Simulation summary

Li2PdIn [F-43m]
functional: PET-OMAD-S (machine-learned potential)
remark: without LO-TO splitting
highest zone-center phonon: 378 cm-1

InAl<sub>2</sub>AsSb<sub>2</sub> [I-4m2]
functional: PET-OMAD-S+D3(BJ) (machine-learned potential)
remark: without LO-TO splitting
highest zone-center phonon: 341 cm-1

B1 TlCl
functional: PBEsol
remark: without LO-TO splitting
highest zone-center phonon: 78 cm-1
measured: TlCl (Pm-3m): zone-centre TO phonon = 64 cm⁻¹ (far-infrared spectroscopy)

cubic BP, +2.4% isotropic strain within the (001) plane
functional: PBEsol
remark: without LO-TO splitting
highest zone-center phonon: 785 cm-1
measured: unstrained BP (zinc blende, F-43m): highest zone-centre phonon = 794 cm⁻¹ (300 K, Raman scattering)